DFT results

Calculations on CsCl-type cobalt aluminide with DFT-PBE yield a cell volume per atom of 11.6 Å^3/atom.
With r2SCAN+D3(BJ), we obtain for Sn₅MgO₆ (tin magnesium oxide) in P4mm (-0.8% equibiaxial strain in (001)) an electron band mass of 0.37 m0.
With rev-vdW-DF2, we obtain for Zn₃H₄O₅ in P3̄m1 (remark: doubtful) a c-axis length of 11.87 Å.
Calculations on GeSi2 in P3m1 (-1% uniaxial strain along [0001]) with DFT-PBEsol yield a strain-induced change in total energy of 1.109 meV/atom and an applied uniaxial stress (σ > 0 for tension) of -1.670 GPa.
With DFT-PBE, we obtain for the Mn-Co-Ni compound MnCoNi₂ in Pmmm an a-axis lattice constant of 2.511 Å, a lattice parameter b of 3.554 Å, a c-axis length of 5.038 Å, a volumetric mass density of 8.540 g/cm^3, a mean nearest-neighbor separation of 2.479 Å and a minimum distance from Co to its nearest neighbors of 2.498 Å.
With DFT-PBEsol, we obtain for Cs₂Pt₃S₂Se₂ in Fmm2 (-3% [100] uniaxial strain) an a-axis lattice constant of 6.313 Å, a lattice parameter b of 11.27 Å, a c-axis length of 13.82 Å, a volumetric mass density of 7.250 g/cm^3, a mean nearest-neighbor separation of 2.669 Å and a minimum distance from Pt to its nearest neighbors of 2.337 Å.
Calculations on GaB₂N₂As in P3m1 with PET-OMat-S (machine-learned potential) yield a cell volume per atom of 10.6 Å^3/atom.
With DFT-PBE, we obtain for hexagonal potassium antimonide (under 4 GPa) an electron band mass of 0.17 m0.
With DFT-PBE, we obtain for La₂YAl₃O₉ (lanthanum yttrium aluminum oxide) in Cmmm an a-axis lattice constant of 5.347 Å, a lattice parameter b of 16.03 Å, a c-axis length of 3.778 Å, a volumetric mass density of 6.069 g/cm^3 and a mean nearest-neighbor separation of 2.037 Å.
With DFT-PBE, we obtain for InAlSb2 in P-4m2 an arithmetic mean of the Voigt and Reuss shear moduli of 24.14 GPa, a VRH Young's modulus of 61.08 GPa, a C11 of 80.40 GPa, a C12 of 18.13 GPa and a C13 of 32.12 GPa.
Calculations on AlGaO₃ (aluminum gallium oxide) in R3c ((112̄0) plane strained biaxially by +2%, remaining dimensions unchanged) with r2SCAN+D4 yield a calculated smallest direct gap of 4.332 eV. In the lab, AlGaO3 (alloy, R-3c) shows a band gap of 6.45 eV (film, XPS energy-loss onset).
With rigid-ion Morse (force field), we obtain for BST50 in Pmm2 (remark: doubtful) a cell volume per atom of 12.4 Å^3/atom.
With MACE-MPA-0 (machine-learned potential), we obtain for RbTaF₃ (rubidium tantalum fluoride) in Pm3̄m a Poisson's ratio (Hill) of 0.301, a longitudinal sound velocity vl (polycrystalline) of 4.117 km/s, an aggregate shear-wave velocity VS of 2.199 km/s and an elastic Debye temperature θD of 295.9 K.
With DFT (LDA), we obtain for PbSn₄Te₅ (lead tin telluride) in I4/mmm (+3% equibiaxial strain in (100)) a cell volume per atom of 32.5 Å^3/atom.
With DFT-PBE, we obtain for rocksalt scandium phosphide in Fm3̄m a bulk modulus B of 98 GPa.
With PET-OMAD-S (machine-learned potential), we obtain for Sn₃PtS₈ (tin platinum sulfide) in R3̄m (-0.8% equibiaxial strain in (0001)) a cell volume per atom of 22.1 Å^3/atom.
With HSE06@PBE, we obtain for Ga₅Al₃N₈ (gallium aluminum nitride) in P3m1 a calculated electronic band gap of 3.74 eV.
Calculations on HZO in P4̄m2 (-1.5% equibiaxial strain in (001)) with GW (G₀W₀@LDA) yield a calculated electronic band gap of 6.21 eV.
Calculations on CsNbSe3 in Pm-3m with DFT-r2SCAN yield a cell volume per atom of 27.5 Å^3/atom.
With DFT-PBE, we obtain for SnGeSi₂O₈ in P1 (+0.5% equibiaxial strain in (001)) an electron band mass of 0.66 m0.
Calculations on In3GaAlN5 in R3m with BLYP yield a calculated electronic band gap of 0.24 eV.
Calculations on iron diantimonide in I4/mcm (+1% [001] uniaxial strain) with DFT-PBEsol yield an a-axis lattice constant of 6.270 Å, a c-axis length of 5.722 Å, a volumetric mass density of 8.839 g/cm^3, a mean nearest-neighbor separation of 2.742 Å, a minimum distance from Sb to its nearest neighbors of 2.742 Å and a longest center-to-vertex distance in the Sb coordination polyhedron of 3.536 Å. As measured, unstrained FeSb2 (loellingite, Pnnm) has a density of 8.16 g/cm³ (298 K).
With DFT (LDA), we obtain for SiTeO₄ in Cmmm a ΔEf of -1.93 eV atom⁻¹.
With DFT-PBE, we obtain for ScGaN₂ (scandium gallium nitride) in P3m1 (same cell size and shape as ScInN₂) a mean nearest-neighbor separation of 2.098 Å and an average of the 4 shortest interatomic distances from the Ga site of 2.127 Å.